{"compound": "Na5LiS6", "space_group": "Amm2", "system": "-2.25% biaxial strain in the (001) plane", "method": "PET-OMat-S (machine-learned potential)", "cell volume per atom [Å³ per atom]": 21.3}
{"compound": "KGaBr3", "space_group": "R3c", "method": "PET-OMat-S (machine-learned potential)", "cell volume per atom [Å³ per atom]": 31.7}
{"compound": "Cd1 S2 Se2 Zn3", "space_group": "P3m1", "method": "PBE+D3", "cell volume per atom [Å³ per atom]": 22.3}
{"compound": "Ba1 Br1 I1", "space_group": "F-43m", "system": "P = 4 GPa", "method": "DFT-PBEsol", "cell volume per atom [Å³ per atom]": 36.7}
{"compound": "Fe6Co5Ni", "space_group": "Pmmm", "method": "DFT-PBE", "cell volume per atom [Å³ per atom]": 11.5}
{"compound": "TiVO4", "space_group": "P-421m", "system": "-1.5% uniaxial strain along [110]", "method": "SevenNet-l3i5 (machine-learned potential)", "cell volume per atom [Å³ per atom]": 10.4}
{"compound": "CaSe2", "space_group": "I4/mmm", "method": "MACE-MPA-0 (machine-learned potential)", "cell volume per atom [Å³ per atom]": 29.3}
{"compound": "Eu3 Fe1 O1", "space_group": "Pm-3m", "system": "-2% equibiaxial strain in (110)", "method": "PET-OMat-S (machine-learned potential)", "cell volume per atom [Å³ per atom]": 25.0}
{"compound": "Al2 O6 Pb1 Sr1", "space_group": "P4/mmm", "system": "P = 16 GPa", "method": "DFT-PBEsol", "cell volume per atom [Å³ per atom]": 9.9}
{"compound": "NbTi3Si2Ge2", "space_group": "Pmmm", "system": "+2% uniaxial strain along [001]", "method": "DFT (LDA)", "cell volume per atom [Å³ per atom]": 15.0}
{"compound": "Pt2 Ru3", "space_group": "P-3m1", "method": "DFT-PBE", "cell volume per atom [Å³ per atom]": 16.5}
{"compound": "HfVNb2Si4", "space_group": "Pmmm", "system": "at 20 GPa", "method": "DFT-PBE", "cell volume per atom [Å³ per atom]": 14.0}
{"compound": "Ge1 O8 Sn3", "space_group": "Cmmm", "system": "uniaxial strain ε = -1% along [010]", "method": "DFT-PBEsol", "cell volume per atom [Å³ per atom]": 11.4}
{"compound": "α-Sn", "method": "DFT-PBEsol", "cell volume per atom [Å³ per atom]": 34.8, "measured": "volume = 34.19 Å³/atom (diffraction)"}
{"compound": "Cu1 Sb2 Si1", "space_group": "P4/mmm", "system": "P = 6 GPa", "method": "PET-OMAD-S (machine-learned potential)", "cell volume per atom [Å³ per atom]": 18.3}
{"compound": "As5 Nb3 Ta2", "space_group": "C2/m", "method": "DFT-r2SCAN", "cell volume per atom [Å³ per atom]": 18.8}
{"compound": "Ba1 Sb2", "space_group": "P21/m", "method": "PET-MAD-S 1.6 (machine-learned potential)", "cell volume per atom [Å³ per atom]": 36.2}
{"compound": "La1 Mn1 O3", "space_group": "Pnma", "system": "+0.8% equibiaxial strain in (001)", "method": "DFT-PBEsol", "cell volume per atom [Å³ per atom]": 11.8, "measured": "unstrained La1 Mn1 O3 (Pnma): volume = 12.24 Å³/atom (diffraction)"}
{"compound": "InBi", "space_group": "R-3m", "method": "DFT-PBEsol", "cell volume per atom [Å³ per atom]": 28.5, "measured": "InBi (P4/nmm): volume = 29.88 Å³/atom (diffraction)"}
{"compound": "P2 Pd1", "space_group": "C2/c", "system": "+1.5% equibiaxial strain in (001)", "method": "DFT-PBE", "cell volume per atom [Å³ per atom]": 17.5}
{"compound": "Cs2LiVO4", "space_group": "Cmc21", "system": "+1% biaxial strain in the (001) plane", "method": "SevenNet-l3i5 (machine-learned potential)", "cell volume per atom [Å³ per atom]": 20.3, "measured": "unstrained Cs2LiVO4 (Cmc21): volume = 19.02 Å³/atom (diffraction)"}
{"compound": "O4 V1 W1", "space_group": "Cmmm", "method": "DFT-PBE", "cell volume per atom [Å³ per atom]": 10.8}
{"compound": "hcp Au", "space_group": "P63/mmc", "method": "EAM (force field)", "cell volume per atom [Å³ per atom]": 17.0, "measured": "volume = 17.77 Å³/atom (diffraction)"}
{"compound": "Ge1 Li4 O1 S3", "space_group": "Cmc21", "method": "SevenNet-l3i5 (machine-learned potential)", "cell volume per atom [Å³ per atom]": 16.7}